First-principles data

At the evGW0 level, Ba(BrO3)Br (R3m) shows a theoretical band gap of 6.69 eV.
According to r2SCAN meta-GGA, Al8HSc4 (Amm2) has a theoretical band gap of 0.00 eV.
At the HSE06 hybrid DFT level, Na3BS3 (C2/c) shows a theoretical band gap of 3.61 eV.
According to r2SCAN meta-GGA, AcGaO4Ra (I4mm) has a theoretical band gap of 3.50 eV.
At the HSE06 hybrid DFT level, beta-PbO (Pbcm) shows a theoretical band gap of 2.96 eV. When it is measured, the band gap is 2.8 eV (massicot (β), approximate value).
At the r2SCAN+rVV10 level, Al4GaGe3Te4 (Pmn21) shows a theoretical band gap of 0.00 eV.
At the HSE06 hybrid DFT level, CaCN2 (R-3m) shows a theoretical band gap of 4.86 eV.
According to optB86b-vdW, Cl2FGeTl (P21/m) has a theoretical band gap of 2.89 eV.
At the r2SCAN meta-GGA level, La4NNi (Cmc21) shows a theoretical band gap of 0.00 eV.
According to HSE06 hybrid DFT, CsSbF6 (R-3) has a theoretical band gap of 7.85 eV.
At the HSE06 hybrid DFT level, Ba2Ru2HgAs2 (Amm2) shows a theoretical band gap of 0.00 eV.
At the r2SCAN+rVV10 level, CoIrK2S4 (C2/m) (NSP calculation) shows a theoretical band gap of 0.92 eV.
At the HSE06 hybrid DFT level, CsHO (Pnma) shows a theoretical band gap of 5.43 eV.
According to HSE06 hybrid DFT, Cl6Cs2NaTb (Fm-3m) (remark: 4f levels left out) has a theoretical band gap of 6.55 eV. As measured, Cl6Cs2NaTb (Fm-3m) has an optical gap of 5.08 eV (nanostructure, UV-vis absorption).
At the r2SCAN meta-GGA level, K3PO4 (Pmmn) shows a theoretical band gap of 4.78 eV.
At the r2SCAN meta-GGA level, AlAu6CV2 (P2/m) shows a theoretical band gap of 0.00 eV.
According to r2SCAN+rVV10, Ba2Ge (Pnma) has a theoretical band gap of 0.15 eV.
According to evGW0, Ga4O7Sr (C2/c) has a theoretical band gap of 5.54 eV.
At the HSE06 hybrid DFT level, HgO7U2 (C2/m) shows a theoretical band gap of 3.01 eV.
According to HSE06 hybrid DFT, Li5NpO6 (C2/m) has a theoretical band gap of 2.93 eV.
According to HSE06 hybrid DFT, KSbZn (P63/mmc) has a theoretical band gap of 1.42 eV.
At the HSE06 hybrid DFT level, Ba2H6Mg (P-3m1) shows a theoretical band gap of 3.88 eV.
According to HSE06 hybrid DFT, LaRbSe2 (R-3m) has a theoretical band gap of 3.01 eV.
At the r2SCAN meta-GGA level, Cu3PS4 (Pmn21) shows a theoretical band gap of 1.39 eV.